## Ti5In (Cmmm)
LDA results
computed band gap E_g: 0.00 eV

## KTlCl2 (R-3m)
HSE06 results
computed band gap E_g: 4.71 eV

## Al2Ga3P4As (R3m)
HSE06 results
computed band gap E_g: 2.13 eV

## FePd5Sb (P4/mmm), -1.5% strain applied along the [110] axis
HSEsol results
computed band gap E_g: 0.00 eV

## Ti2ZrMoSe8 (C2/m), biaxially strained by +3% in the (100) plane
r2SCAN+rVV10 results
computed band gap E_g: 0.00 eV

## MgZnS2 (P3m1)
DD-r2SCANH results
computed band gap E_g: 4.45 eV

## MgCdHg2S4 (P3m1)
PBEsol0 results
computed band gap E_g: 1.65 eV

## NiGe (C2/m), +1.5% biaxial strain in the (001) plane, other dimensions held
r2SCAN results
computed band gap E_g: 0.00 eV

## Sc2Fe2CoAl (C2/m), +2% biaxial strain in the (100) plane
PBEsol results
computed band gap E_g: 0.00 eV

## Ti3CoPd2Ge3 (Amm2), biaxially strained by +1% in the (001) plane
r2SCAN+rVV10 results
computed band gap E_g: 0.00 eV

## Sr2CoIn2O6 (C2/m)
HSE06 results
computed band gap E_g: 1.53 eV

## Al7As3Sb4 (R3), on the lattice of Ga7As3Sb4
HSE06 results
computed band gap E_g: 1.82 eV

## CoAgAl6 (R-3)
HSE06 results
computed band gap E_g: 0.00 eV

## USrO4 (R-3m)
revTPSS results
computed band gap E_g: 2.08 eV

## C4H6Se2 (Fdd2)
r2SCAN+D3(BJ) results
computed band gap E_g: 3.35 eV

## Bi2O2ClBr, two-dimensional (2D) nanosheet, -2% equibiaxial in-plane strain
HSE06 results
computed band gap E_g: 3.63 eV

## Kr (Fm-3m)
HLE16 results
computed band gap E_g: 9.75 eV
experimental value: Kr (solid, Fm-3m): band gap = 11.7 eV (20 K, optical absorption)

## In2Ga3AlAs6 (C222), biaxially strained by -1.5% in the (001) plane
TM results
computed band gap E_g: 0.69 eV

## Na2PdSe2 (Cmc2_1)
HISS results
computed band gap E_g: 1.97 eV

## Ti4CoCu (P4/mmm), biaxially strained by -0.5% in the (110) plane
PBEsol+DMFT results
computed band gap E_g: 0.00 eV

## BaO (P6_3mc)
DD-RSH-CAM results
computed band gap E_g: 4.76 eV
experimental value: BaO (Fm-3m): band gap = 4.2 eV (single crystal)

## BiInS3 (R3m)
SCAN+rVV10 results
computed band gap E_g: 1.35 eV
experimental value: BiInS3 (Pnma): band gap = 1.3 eV (film, 500 nm, optical absorption)

## InGaAl3Sb5 (Cm), biaxially strained by -0.8% in the (001) plane
LDA results
computed band gap E_g: 0.51 eV

## Mg2Y3Sn (P-3m1), +2.4% biaxial strain in the (0001) plane, other dimensions held
rSCAN results
computed band gap E_g: 0.00 eV

## D023 MnPd3, biaxially strained by -2% in the (100) plane
PBEsol results
computed band gap E_g: 0.00 eV

## Pb4SnSe2Te3 (R-3m), biaxially strained by +1.5% in the (0001) plane
HSE06 results
computed band gap E_g: 0.58 eV

## Cu2Ge3 (P6_3/mmc)
HSE06 results
computed band gap E_g: 0.00 eV

## Sr4PbO5 (I4/mmm)
TPSSh results
computed band gap E_g: 1.38 eV

## AgCuCoSn (Pmmm), +1.5% shear strain between [010] and [100]
HSE06 results
computed band gap E_g: 0.00 eV

## IrPt4Ni3 (I4/mmm)
HSE06 results
computed band gap E_g: 0.00 eV

## β-tridymite SiO2 (P63/mmc), +0.75% shear strain between [11-20] and [0001]
mTASK results
computed band gap E_g: 9.09 eV
experimental value: unstrained SiO2 (amorphous, fused silica): band gap = 9.0 eV (298 K)

## NaSrTiBiO6 (F-43m)
HSE06 results
computed band gap E_g: 2.59 eV